How well do first-principles methods describe YbPdCu4 (F-43m)?

Band gap
- lab: 0 eV (a metal, no gap)
- calculated, LDA (VWN): 0.00 eV
- calculated, HSE06: 0.00 eV
- calculated, r2SCAN+SOC: 0.00 eV
- calculated, PBEsol: 0.00 eV
- calculated, r²SCAN: 0.00 eV

Lattice constant a
- lab: 7.04 Å (polycrystal, X-ray powder diffraction)
- calculated, r²SCAN: 6.989 Å